Simulation summary

compound, space group, experiment, functional, volume [Å³ per atom]
Li2HgPdF8, Cmmm, -, r2SCAN, 12.4
InCo2Nb2, P4/mbm, -, r2SCAN, 15.5
KCdPaCl6, P-31c, -, r2SCAN+rVV10, 30.8
V2Y2Si2C, C2/m, -, r2SCAN, 17.0
PrPt, Cmcm, -, r2SCAN, 24.7
Rh3LiCs2F12, R-3m, -, r2SCAN, 15.4
AuRh3Sc4, Pmmm, -, r2SCAN, 17.3
Cu2LiFrCl4, I222, -, r2SCAN+rVV10, 27.7
AlNiTlF6, P312, -, r2SCAN+U, 15.4
Fe11MoY, Imm2, -, r2SCAN, 13.4
VSrCsI6, C2, -, r2SCAN+U+rVV10, 48.4
Y3PbO6, R-3, -, r2SCAN, 15.4
CoLa2CaSr, P4/mmm, -, r2SCAN, 36.2
Ru3Nb2Sc, P4/mmm, -, r2SCAN, 15.9
C5H14AsF3O2P2, P-1, "volume = 9.89 Å³/atom (120 K, diffraction)", r2SCAN+rVV10, 9.4
LaNi4In, F-43m, -, r2SCAN, 15.2
MnNiRhIn, F-43m, -, r2SCAN, 14.6
Al6Fe6Ti, Immm, -, r2SCAN, 13.4
Ga2MgSc, Cmcm, -, r2SCAN, 19.4
Cr2Ta4C3P3, C2/c, -, r2SCAN, 12.8
ZnPdMg2, Cmcm, -, r2SCAN, 17.0
Nb2Te2Se, C2/m, -, r2SCAN, 23.6
IrPdCaO6, P-31c, -, r2SCAN, 12.8
CsV3O(PO4)(P2O7)2, Cm, -, r2SCAN+U, 14.1